Simulation summary

| compound | symmetry | system | functional | bulk modulus [GPa] | measured |
|---|---|---|---|---|---|
| NaCl-type SrO | - | geometry optimized with r2SCAN | RPA | 95 | bulk modulus = 86.7 GPa (rocksalt) |
| CuSiO3·H2O | R-3 | - | r²SCAN+rVV10 | 101 | - |
| monoclinic CsH2PO4 | P2_1/m | - | r²SCAN+D4 | 25 | - |
| CrOCl | Pmmn | - | rev-vdW-DF2 | 43 | bulk modulus = 29 GPa (orthorhombic FeOCl-type layered ambient phase, single crystal, single-crystal x-ray diffraction in diamond anvil cell) |
| zircon-type HoPO4 | - | - | PET-OMat, Reuss's bound at 300 K, on a structure that the potential relaxed and DFT didn't | 130 | bulk modulus = 152 GPa (zircon, single crystal, 300 K, high-pressure single-crystal XRD) |
| karelianite (V2O3) | - | - | revPBE | 195 | bulk modulus = 197 GPa (powder, synchrotron X-ray diffraction in helium to 18.9 GPa) |
| wurtzite AlN | - | - | DFT-PBEsol | 201 | bulk modulus = 210 GPa (wurtzite, derived from measured elastic constants) |
| corundum (Al2O3) | - | - | HSE06+D3 | 268 | bulk modulus = 251 GPa (corundum, adiabatic) |